In the lab, CaSO4 (Cmcm) shows a density of 2.98 g/cm³ (anhydrite) and a = 6.995, b = 6.245, c = 6.993 Å (diffraction, on the paper's own axes). DFT (r2SCAN) predicts that calcium sulfate (space group Cmcm) has a theoretical density of 2.731 g/cm³, a mean NN distance of 1.615 Å, a cell length a of 5.346 Å, a b-axis lattice constant of 8.185 Å, a lattice parameter c of 7.566 Å and a mean Ca-site bond distance (CN = 6) of 2.374 Å.
r²SCAN+D3(BJ) gives Hf2VC2 (space group R-3m) a volume of 13.1 Å³ per atom.
r²SCAN+D3(BJ) gives CaLa2VO6 (space group R-3) a net spin moment of 0.10 μ_B/atom.
Measurements on MgTe (P63mc) find a volume of 33.00 Å³/atom (diffraction). PET-MAD-S 1.6 (machine-learned potential) predicts that wurtzite magnesium telluride (space group P6_3mc) has a volume of 33.8 Å³ per atom.
PET-OMat-S (machine-learned potential) gives RbNaCu2Se2 (space group P-3m1) a volume of 23.5 Å³ per atom.
DFT (r2SCAN) gives BaHfV2O8 (space group P-3m1) ((10-10) plane strained biaxially by +2%) (remark: without LO-TO splitting) a highest optical phonon frequency at Γ of 983 cm⁻¹.
SCAN+rVV10 predicts that lithium indium oxide (space group I-42d) has a volume of 12.6 Å³ per atom.
DFT (PBEsol) predicts that V3Co (space group Pm-3n) has an average DOS within approximately ±0.2 eV of the Fermi level of 0.783 states/eV per atom.